ordered BiSbSe₁.₅Te₁.₅ (P1̄, No. 2), I substitutional on Se (3-fold site), on 1 of 9 sublattice sites by LDA (remark: doubtful: it includes the strain energy of another functional's geometry) => substitution energy -0.2 eV
sulvanite-type Cu3TaS4 (P-43m) by rSCAN (remark: doubtful: it includes the strain energy of another functional's geometry) => energy of formation -0.7 eV per atom
lithium nitride hydride (I4₁/a, No. 88), (110) surface plane, film 8.5 angstroms in thickness by r2SCAN => surface energy 0.9 J/m²
ordered SnS₁.₅Te₀.₅ (Ima2, No. 46), neutral S vacancy (site 1 of 2), periodic cell with 24 atoms by PBE => mean outward shift of the defect site's first shell of neighbours 0.154 Å, largest shift of a host atom 0.554 Å
C40 TaSi2 (P6222), (0001) surface, 10.9 Å film by LDA => work function 4.6 eV [measured: TaSi2 (P6222): work function = 4.71 eV (298 K)]
RbAgIn₂Br₈ (rubidium silver indium bromide) (P1̄, No. 2) by PET-OMat-S+D3(BJ) (machine-learned potential) => energy of formation -1.1 eV per atom
GeSiO4 (P21/c) by HSE06@PBE => calculated band gap 5.0 eV
Sc₂TiSiO₇ (Cm, No. 8), (010) surface plane, film 8.8 angstroms in thickness by PBE => calculated band gap 3.8 eV
orthorhombic chromium monoboride, (001) surface plane, film 7.2 angstroms in thickness by rev-vdW-DF2 => work function 5.0 eV [measured: CrB (Cmcm): work function = 3 eV (thermionic emission)]
Mn-Ir compound Mn₃Ir, slab cut parallel to the (0001) plane, approximately 8 Å thick by PBE => density of states within about 0.2 eV of the Fermi level 1.228 states/eV per atom
MoSSe (P6̄m2, No. 187) by PBE0 => calculated widest gap near the Fermi level 1.900 eV, calculated gap between filled and empty levels 1.900 eV [measured: MoSSe (P3m1): band gap = 1.96 eV (film, 1 layer, 13 K, scanning tunnelling spectroscopy)]
MgCr₂Se₄ (magnesium chromium selenide) (Fd3̄m, No. 227) by mBJ => net moment 0.9 μB per atom
ScAgS₂ (scandium silver sulfide) (R3m, No. 160), (112̄0) surface plane, film 7.4 angstroms in thickness by HSE06 => calculated band gap 2.8 eV
Nb₂AlC MAX phase, neutral Nb vacancy, 32 atoms per supercell, pure elements as reference by MS2 (remark: doubtful: it includes the strain energy of another functional's geometry) => defect formation energy 4.1 eV
TiPtSe₃Te (Cm, No. 8) by rev-vdW-DF2 => density of states within about 0.2 eV of the Fermi level 0.269 states/eV per atom
ZrPtSi₂ (zirconium platinum silicide) (Pmn2₁, No. 31), Cu substitutional on Pt, on 1 of 8 sublattice sites by PBEsol => density of states within about 0.4 eV of the Fermi level 0.337 states/eV per atom
TiPBr (P3m1, No. 156), C substitutional on P, on 1 of 9 sublattice sites by SevenNet-l3i5 (machine-learned potential) (remark: doubtful: it includes the strain energy of another functional's geometry) => substitution energy 1.9 eV
HfPtSSe3 (Cm), sheet, 2 layers by PBEsol (remark: doubtful) => ionization potential 5.3 eV
ordered Hf₀.₂₅Zr₀.₇₅N (Pm3̄m, No. 221), neutral Zr vacancy, periodic cell with 32 atoms by PBEsol => density of states within about 0.4 eV of the Fermi level 0.310 states/eV per atom
BaCu₂As₂ (barium copper arsenide) (I4/mmm, No. 139), (101) surface plane, film 7.9 angstroms in thickness by optB88-vdW => density of states within about 0.2 eV of the Fermi level 0.489 states/eV per atom
Ni-Ga-Sn compound Ni₆GaSn (P6̄m2, No. 187), neutral Ni vacancy (site 1 of 2), 24 atoms per supercell, pure elements as reference by PBE => defect formation energy 1.0 eV
PtNi₃Si₄ (platinum nickel silicide) (Pm, No. 6) by PBEsol => lattice constant a 5.230 Å, lattice constant b 3.409 Å, lattice constant c 11.33 Å, density 7.949 g/cm³, mean distance to the nearest neighbour 2.305 Å, β of the conventional cell 90.11 °
Na3OCl (Pm-3m) by LDA => calculated band gap 2.0 eV
GaP (P3m1) by PBE0 => calculated widest gap near the Fermi level 3.085 eV, calculated gap between filled and empty levels 3.085 eV [measured: GaP (phase not stated): band gap = 2.26 eV (indirect, p-type)]